First-principles data

GGA-PBEsol gives an atomically thin sheet of VFeBr₆ a magnetization M of 0.4 Bohr magnetons per atom.
DFT-LDA gives monoclinic ordered Sc₀.₁₂₅Ga₀.₅Al₀.₃₇₅N (space group Pm) (ε_[100] = -2%, uniaxial) a calculated smallest direct gap of 2.780 eV.
DFT-LDA predicts that PtAgCuAl (space group Pmmm) (+2% biaxial strain in the (001) plane, other dimensions held) has a calculated band-gap energy of 0.0 eV.
r²SCAN predicts that cubic Ta₂MoIn (space group Fm-3m) has a DOS at the Fermi level of 1.468 states/eV per atom and an average Fermi velocity of 2.331 10⁵ m/s.
GGA-PBEsol predicts that Sb2V2P3Cl3 (space group Pmm2) (at 1.5 GPa) has an atomic volume of 21 Å3/atom.
PBE0 gives orthorhombic ordered Si₀.₅Sn₀.₅ (space group Pmma) (under biaxial strain of -2.4% in the (001) plane, other dimensions fixed) a calculated band-gap energy of 0.0 eV.
GGA-PBE predicts that Cu4AlGa3O8 (space group P-3m1) (-2.4% biaxial strain in the (0001) plane) has an atomic volume of 11 Å3/atom.
MACE-MPA-0 (machine-learned potential) gives orthorhombic HfTa₂NbO₈ (space group Imm2) ((100) in-plane biaxial strain of +0.8%) an E(ε) − E(0) of 2.355 meV per atom and a mean in-plane stress (negative in compression) of 3.800 GPa.
PET-OMat-S (machine-learned potential) gives rhombohedral SnC₄ (space group R3m) (remark: without LO-TO splitting) a top zone-centre optical mode of 1212 cm⁻¹.
r²SCAN+rVV10 predicts that CdI2-type titanium ditelluride has a lowest zone-centre optic mode frequency (negative when imaginary) of 102.5 cm⁻¹.
GGA-PBEsol gives a sheet of VSe2 (+1% uniaxial strain along a shortest lattice vector, other dimensions held) (remark: not the ground state) a mean nearest-neighbor separation of 2.461 Å, a height difference Δz between the highest and lowest atoms of 3.155 Å, a shortest V–neighbor distance in the first coordination shell of 2.461 Å and a distance from V to its farthest first-shell neighbor of 2.467 Å.
r²SCAN+rVV10 gives rhombohedral ordered Mg₀.₅Zn₀.₅O (space group R-3m) a ΔE relative to Pmn21 of -27.49 meV per atom.
GGA-PBEsol gives cadmium telluride (CdTe) ((111) in-plane biaxial strain of +3%) an atomic volume of 35 Å3/atom. When unstrained CdTe (F-43m) is measured, the volume is 34.01 Å³/atom (diffraction).
GGA-PBEsol predicts that trigonal HfSi₂CGe₂ (space group P3m1) (remark: doubtful: the cells may differ in a second way, such as a distortion that only some of them made, so their differences needn't come from the stated change) has an E_form of 0.1 eV/atom.
Stillinger-Weber (force field) predicts that orthorhombic ordered Cd₀.₅Zn₀.₅Se₀.₅Te₀.₅ (space group Pmm2) ((001) in-plane biaxial strain of +1%) has an E(ε) − E(0) of 1.282 meV per atom and a mean in-plane stress (negative in compression) of 0.728 GPa.
PET-OMAD-S (machine-learned potential) predicts that AgAl3 (space group P4/mmm) (-1% biaxial strain in the (001) plane) has a lowest zone-centre optic mode frequency (negative when imaginary) of 81.27 cm⁻¹.
SevenNet-l3i5 (machine-learned potential) predicts that rhombohedral PtFe (space group R-3m) (remark: not the ground state) has an E_form of 0.1 eV/atom. As measured, PtFe (P4/mmm) has a formation enthalpy of -46 kJ/mol (high-temperature direct synthesis calorimetry).
GGA-PBEsol predicts that orthorhombic LiGaSTe (space group Aem2) has a crystal density of 3.993 g/cm3, a mean nearest-neighbor separation of 2.423 Å, a unit-cell parameter a of 8.464 Å, a cell parameter along the b axis of 8.345 Å, a c-axis lattice parameter of 11.13 Å and an average Li-site bond length (4 nearest neighbors) of 2.608 Å.
DFT-LDA gives Sc2Mo4Al3C3 (space group Cmcm) (+1.6% biaxial strain in the (001) plane, other dimensions held) a N(E) within ~0.4 eV of E_F of 0.592 states/eV per atom.
GGA-PBEsol gives CsCl-type TiRu an atomic volume of 14 Å3/atom. In experiments on it, the volume is 14.47 Å³/atom (diffraction).
DFT-LDA predicts that hexagonal ordered Ta₀.₅Nb₀.₅WS₄ (space group P-6m2) has a N(E) within ~0.4 eV of E_F of 0.337 states/eV per atom.
GGA-PBEsol gives tetragonal Au₄Al₅Sn₃ (space group P-42m) (remark: doubtful: it includes the strain energy of another functional's geometry) an E_form of -0.3 eV/atom.
GGA-PBEsol predicts that orthorhombic PdAg₇ (space group Pmm2) has a unit-cell parameter a of 2.851 Å, a cell parameter along the b axis of 4.676 Å, a c-axis lattice parameter of 9.832 Å, a crystal density of 10.92 g/cm3 and a mean nearest-neighbor separation of 2.820 Å.
GGA-PBE predicts that orthorhombic ordered Hf₀.₇₅Zr₀.₂₅N (space group Imm2) (ε_[010] = +2%, uniaxial) has a N(E) within ~0.2 eV of E_F of 0.275 states/eV per atom, an E(ε) − E(0) of 6.980 meV per atom and a uniaxial stress (+ tensile, − compressive) of 9.428 GPa.